Calculated properties

| Compound | Space group | Case | Method | Remark | Atomic volume [Å^3/atom] | expt. |
|---|---|---|---|---|---|---|
| LiGaGe | P63mc | - | MACE-MPA-0 (machine-learned potential) | - | 18 | volume = 17.07 Å³/atom (diffraction) |
| AgAl | P3m1 | - | PBE | - | 17 | AgAl (R-3m): volume = 17.18 Å³/atom (diffraction) |
| t-ZrO2 | - | at 7.5 GPa | rigid-ion Morse (force field) | doubtful: this method may have relaxed the cell to another structure than the given one | 11 | ZrO2 (P42/nmc) at ambient pressure: volume = 11.16 Å³/atom (diffraction) |
| B2 ScCd | - | - | PBEsol | - | 21 | - |
| Hf2NbCN2 | P3m1 | - | PBEsol | - | 11 | - |
| ordered Mg0.5Zn0.5O | P-6m2 | +1% uniaxial strain along [1-100] | rigid-ion Morse (force field) | - | 11 | - |
| L10 PtZn | P4/mmm | - | PET-MAD-S 1.6 (machine-learned potential) | - | 14 | volume = 14.40 Å³/atom (diffraction) |
| ScInAl2N4 | R3m | - | PBEsol | - | 10 | - |
| Ru2Ge3 | I4/mmm | - | MACE-MPA-0 (machine-learned potential) | - | 15 | Ru2Ge3 (Pbcn): volume = 14.68 Å³/atom (diffraction) |
| Ti2CuAl | P4/mmm | - | PBE | - | 15 | - |
| hcp Y | P63/mmc | - | revPBE | - | 34 | volume = 33.01 Å³/atom (diffraction) |
| P-Ti3AlC | - | - | PBEsol | - | 14 | - |
| LaN2 | Fm-3m | - | PET-MAD-S 1.6 (machine-learned potential) | - | 16 | - |
| Ca2ZnAs2 | I4/mmm | - | PBEsol+D3(BJ) | - | 26 | - |
| TaV | Pm-3m | - | PW91 | - | 16 | - |
| TaV3 | Fm-3m | - | PBEsol | - | 14 | - |
| Cd2MgS3 | Imm2 | - | PBEsol | - | 24 | - |
| GaBNP | P3m1 | +1.5% biaxial strain in the (0001) plane | CHGNet 0.3.0 (machine-learned potential) | - | 13 | - |
| CaCN2 | R-3m | - | r²SCAN | - | 15 | volume = 14.54 Å³/atom (diffraction) |
| rock-salt YS | Fm-3m | - | PBEsol | - | 20 | volume = 20.65 Å³/atom (diffraction) |
| HfPtSi | F-43m | +1.5% biaxial strain in the (111) plane | rSCAN | - | 19 | unstrained HfPtSi (Pnma): volume = 15.91 Å³/atom (diffraction) |
| K2Te | Fm-3m | - | PBE | - | 46 | volume = 45.15 Å³/atom (diffraction) |
| C15 CaIr2 | Fd-3m | - | PET-OMAD-S (machine-learned potential) | - | 17 | - |
| TiSiC2 | P-4m2 | - | LDA | - | 11 | - |